[SevenNet-l3i5 (machine-learned potential)] In1 Li1 O1 [P4/mmm, no. 123], under biaxial strain of -1.5% in the (001) plane: mean atomic volume = 13 Å³ per atom
[r²SCAN+rVV10] Cr1 Hg2 O4 [C2/c, no. 15]: mean atomic volume = 16 Å³ per atom
[DFT (PBEsol)] YSc4AlN6 [P4mm]: mean atomic volume = 11 Å³ per atom
[DFT (PBE)] Pb2SnTiO6 [Fm-3m]: mean atomic volume = 13 Å³ per atom
[DFT (PBE)] BaBe3O4 [P-62c]: mean atomic volume = 11 Å³ per atom
[PET-OMat-S (machine-learned potential)] fcc Ca [Fm-3m]: mean atomic volume = 42 Å³ per atom [experiment: volume 43.63 Å³/atom (299 K, diffraction)]
[CHGNet 0.3.0 (machine-learned potential)] HfTi3Nb2N6 [P3m1], at 2 GPa: mean atomic volume = 10 Å³ per atom
[r2SCAN meta-GGA] HfTa7N8 [Cmmm]: mean atomic volume = 11 Å³ per atom
[r2SCAN meta-GGA] spinel Co2GeO4: mean atomic volume = 10 Å³ per atom
[DFT (PBEsol)] Ge2 Hf1 O6 Zr1 [Pmm2, no. 25]: mean atomic volume = 14 Å³ per atom
[PET-OMat-S (machine-learned potential)] Co4ZnPb [P-6m2]: mean atomic volume = 14 Å³ per atom
[DFT (PBE)] Ru2IrCo [P3m1], -1% biaxial strain in the (0001) plane: mean atomic volume = 13 Å³ per atom
[DFT (PBEsol)] Cl6 Cu1 Ga1 K2 [Fm-3m, no. 225]: mean atomic volume = 23 Å³ per atom
[DFT (PBE)] rock-salt CaSe [Fm-3m, no. 225], uniaxial strain ∥ [110]: +0.75%: mean atomic volume = 27 Å³ per atom
[MACE-MPA-0 (machine-learned potential)] As1 In4 P2 Sb1 [P-4m2, no. 115], under biaxial strain of -0.75% in the (001) plane: mean atomic volume = 29 Å³ per atom
[PET-MAD-S 1.6+D3(BJ) (machine-learned potential)] InVN2Cl2 [Cm], -2% biaxial strain in the (100) plane: mean atomic volume = 18 Å³ per atom